Computed values

* Mn3Zn2O8 [P6_3mc, no. 186]: HSE06 calculated band-gap energy 2.98 eV
* Cu2CaSiSe4 [I-42m, no. 121]: HSE06 with spin-orbit coupling calculated band-gap energy 2.38 eV
* CdAg2GeS4 [Pc, no. 7]: HSEsol calculated band-gap energy 1.97 eV; vs experiment: CdAg2GeS4 (Pna21): band gap 2.32 eV (UV/vis/NIR diffuse reflectance)
* InLa2KO5 [I4/mcm, no. 140]: HSE06 calculated band-gap energy 3.88 eV
* alpha-BeO: HSE06 calculated band-gap energy 9.52 eV; vs experiment: band gap 10.6 eV (wurtzite)
* LiMgInS3 [Imm2]: HSE06 calculated band-gap energy 2.01 eV
* Mg7Zn3O10 [P-6m2]: HSE06 calculated band-gap energy 4.03 eV
* SnAlAgSe4 [I-4, no. 82]: HSE06 calculated band-gap energy 2.13 eV; vs experiment: SnAlAgSe4 (tetragonal): band gap 1.85 eV
* Na2CaTaAs3 [Pnma]: HSE06 calculated band-gap energy 1.39 eV
* fluorite CdF2 [Fm-3m, no. 225]: r²SCAN+rVV10 calculated band-gap energy 3.77 eV; vs experiment: band gap 8.0 eV (approximate value)
* Zn16AuGe8Si8As31 [P1, no. 1]: r²SCANh calculated band-gap energy 1.14 eV
* SnCa2SeI4 [Cmcm, no. 63]: r2SCAN calculated band-gap energy 1.79 eV